1. NbWSiC3 [P3m1, no. 156]: PET-MAD-S 1.6 (machine-learned potential) (remark: without LO-TO splitting) highest Γ-point phonon frequency 792 cm-1
2. B2Al4AsSb5 [P3m1], +4.5% shear strain between [0001] and [1-100]: DFT (r2SCAN) (remark: without LO-TO splitting) highest Γ-point phonon frequency 545 cm-1
3. Sn3Ge8Si [P3m1, no. 156]: DFT (LDA) (remark: without LO-TO splitting) highest Γ-point phonon frequency 364 cm-1
4. LaZrPd2Sb2 [P-3m1, no. 164]: SevenNet-0 (machine-learned potential) (remark: without LO-TO splitting) highest Γ-point phonon frequency 171 cm-1
5. ZrMn2O6 [P-31m, no. 162]: DFT (r2SCAN) (remark: not the ground state; without LO-TO splitting) highest Γ-point phonon frequency 767 cm-1
6. CsMg4Sb3 [P4/mmm], at 2 GPa: BLYP (remark: without LO-TO splitting) highest Γ-point phonon frequency 274 cm-1
7. SrNiZnAl2 [I4mm, no. 107]: PET-OMat-S (machine-learned potential) (remark: without LO-TO splitting) highest Γ-point phonon frequency 284 cm-1
8. GaAl2BP4 [R3m, no. 160], under biaxial strain of -1.2% in the (0001) plane: DFT (PBEsol) (remark: without LO-TO splitting) highest Γ-point phonon frequency 718 cm-1
9. SrB2SiO6 [R-3, no. 148]: hybrid DFT (HSE06) (remark: without LO-TO splitting) highest Γ-point phonon frequency 1284 cm-1
10. chalcopyrite CuGaSe2, under biaxial strain of +1% in the (100) plane, other dimensions fixed: HISS (remark: without LO-TO splitting) highest Γ-point phonon frequency 251 cm-1; vs observed: unstrained CuGaSe2 (I-42d): highest zone-centre phonon = 257 cm⁻¹ (polarised infrared reflectivity)
11. Ga2TeS [P6_3mc, no. 186], P = 4 GPa: rVV10 (remark: without LO-TO splitting) highest Γ-point phonon frequency 311 cm-1
12. HgGeSb2 [R-3m, no. 166]: BEEF-vdW (remark: without LO-TO splitting) highest Γ-point phonon frequency 125 cm-1
13. Ba3MgO4 [Cmmm]: SOGGA (remark: without LO-TO splitting) highest Γ-point phonon frequency 454 cm-1
14. YNaO2 [R-3m, no. 166], with the lattice vectors of YCuO2: DFT (r2SCAN) (remark: without LO-TO splitting) highest Γ-point phonon frequency 762 cm-1
15. ZrHfS3Te [P3m1], +1% biaxial strain in the (0001) plane, other dimensions held: r2SCAN+rVV10 (remark: without LO-TO splitting) highest Γ-point phonon frequency 316 cm-1
16. alpha-quartz GeO2 [P3_121, no. 152], strained +2.25% in shear between [1-100] and [11-20]: DFT (PBEsol) (remark: without LO-TO splitting) highest Γ-point phonon frequency 903 cm-1; vs observed: unstrained GeO2 (P3121): highest zone-centre phonon = 960 cm⁻¹ (Raman)
17. TiVW2 [P4/mmm]: hybrid DFT (HSE06) (remark: without LO-TO splitting) highest Γ-point phonon frequency 297 cm-1
18. m-HfO2, under biaxial strain of -2% in the (010) plane: DFT (PBEsol) (remark: without LO-TO splitting) highest Γ-point phonon frequency 764 cm-1; vs observed: unstrained HfO2 (P21/c): highest zone-centre phonon = 773 cm⁻¹ (Raman scattering)
19. In3AlSbAs3 [Pmm2, no. 25], P = 2 GPa: PET-OMat-S (machine-learned potential) (remark: without LO-TO splitting) highest Γ-point phonon frequency 331 cm-1
20. CuBC4N4 [P-43m, no. 215], under biaxial strain of +2.4% in the (111) plane: DFT (PBEsol) (remark: without LO-TO splitting) highest Γ-point phonon frequency 2256 cm-1
21. VWRhPd [Pmmm, no. 47]: DFT (PBEsol) (remark: without LO-TO splitting) highest Γ-point phonon frequency 250 cm-1
22. Mg2Pd3As [R-3m, no. 166]: hybrid DFT (HSE06) (remark: without LO-TO splitting) highest Γ-point phonon frequency 302 cm-1
23. AuAg4 [I4/m, no. 87], P = 5 GPa: hybrid DFT (HSE06) (remark: without LO-TO splitting) highest Γ-point phonon frequency 160 cm-1
24. LiVCoAl [F-43m, no. 216]: DFT (r2SCAN) (remark: without LO-TO splitting) highest Γ-point phonon frequency 537 cm-1
25. HfSH2 [R-3m]: rVV10 (remark: without LO-TO splitting) highest Γ-point phonon frequency 1354 cm-1
26. VWCr2 [Fm-3m, no. 225]: SOGGA (remark: without LO-TO splitting) highest Γ-point phonon frequency 321 cm-1
27. CaCdGe [P4/nmm, no. 129], with the lattice vectors of CaMgGe: hybrid DFT (HSE06) (remark: without LO-TO splitting) highest Γ-point phonon frequency 190 cm-1
28. ZrVBi [I4/mmm], on the lattice of ZrVSb: hybrid DFT (HSE06) (remark: without LO-TO splitting) highest Γ-point phonon frequency 302 cm-1
29. MgW4AlC2 [P-6m2, no. 187]: DFT (PBEsol) (remark: without LO-TO splitting) highest Γ-point phonon frequency 685 cm-1
30. Ca4MgTe5 [Immm], +2% biaxial strain in the (001) plane, other dimensions held: DFT (PBEsol) (remark: without LO-TO splitting) highest Γ-point phonon frequency 207 cm-1
31. MgIrGa [I4mm, no. 107], under biaxial strain of +2% in the (001) plane: BLYP (remark: without LO-TO splitting) highest Γ-point phonon frequency 300 cm-1
32. In4GaN5 [R-3m, no. 166]: PET-MAD-S 1.6 (machine-learned potential) (remark: without LO-TO splitting) highest Γ-point phonon frequency 579 cm-1